DFT results

Crystal & Space group & Theory & Result & measured \\
\hline
trigonal PbAlPuO$_{6}$ & No. 163 & r²SCAN shifted to the HSE06 gap & static index of refraction (electronic only) 2.39; ε$_{∞}$ 5.69; real part of the complex refractive index at 589 nm 2.70; optical birefringence (λ → ∞) 0.091; double refraction for 589 nm light 0.011; absorption threshold for vertical transitions at α = 1 μm⁻¹ 2.31 eV & - \\
monoclinic ordered Rb$_{0.5}$K$_{1.5}$CdPb & No. 6 & r²SCAN shifted to the HSE06 gap & static index of refraction (electronic only) 3.70; ε$_{∞}$ 13.7; real part of the complex refractive index at 589 nm 3.05; optical birefringence (λ → ∞) 0.910; double refraction for 589 nm light 1.351; absorption threshold for vertical transitions at α = 1 μm⁻¹ 0.54 eV & - \\
orthorhombic manganese(III) phosphate (MnPO$_{4}$) & No. 62 & r²SCAN+U shifted to the HSE06 gap & static index of refraction (electronic only) 1.87; ε$_{∞}$ 3.51; real part of the complex refractive index at 589 nm 1.94; optical birefringence (λ → ∞) 0.120; double refraction for 589 nm light 0.146; Abbe no. 13 & refractive index = 1.92 (purpurite, single crystal, at 589 nm, greatest principal value), size of the birefringence = 0.07 (purpurite, at 589 nm) \\
monoclinic Na$_{3}$ErY$_{2}$S$_{6}$ & No. 12 & r²SCAN shifted to the HSE06 gap & static index of refraction (electronic only) 2.20; ε$_{∞}$ 4.84; real part of the complex refractive index at 589 nm 2.30; optical birefringence (λ → ∞) 0.106; double refraction for 589 nm light 0.131; Abbe no. 16 & - \\
monoclinic Pb$_{2}$Cl$_{3}$F & No. 12 & r²SCAN+rVV10 shifted to the HSE06 gap & static index of refraction (electronic only) 1.99; ε$_{∞}$ 3.96; real part of the complex refractive index at 589 nm 2.05; optical birefringence (λ → ∞) 0.022; double refraction for 589 nm light 0.022; Abbe no. 24 & - \\
monoclinic PSe & No. 12 & r²SCAN+rVV10 shifted to the HSE06 gap & static index of refraction (electronic only) 2.79; ε$_{∞}$ 7.81; real part of the complex refractive index at 589 nm 3.13; optical birefringence (λ → ∞) 0.754; double refraction for 589 nm light 0.871; absorption threshold for vertical transitions at α = 1 μm⁻¹ 2.12 eV & - \\
Y2Ti2O7 & P21 & r²SCAN shifted to the HSE06 gap & static index of refraction (electronic only) 2.14; ε$_{∞}$ 4.57; real part of the complex refractive index at 589 nm 2.19; optical birefringence (λ → ∞) 0.061; double refraction for 589 nm light 0.066; Abbe no. 29 & Y2Ti2O7 (Fd-3m): refractive index = 2.34 (quoted bulk value) \\
rhombohedral Mg$_{2}$Sc$_{3}$VS$_{8}$ & No. 166 & r²SCAN shifted to the HSE06 gap & static index of refraction (electronic only) 2.36; ε$_{∞}$ 5.55; real part of the complex refractive index at 589 nm 2.53; optical birefringence (λ → ∞) 0.068; double refraction for 589 nm light 0.148; absorption threshold for vertical transitions at α = 1 μm⁻¹ 2.29 eV & - \\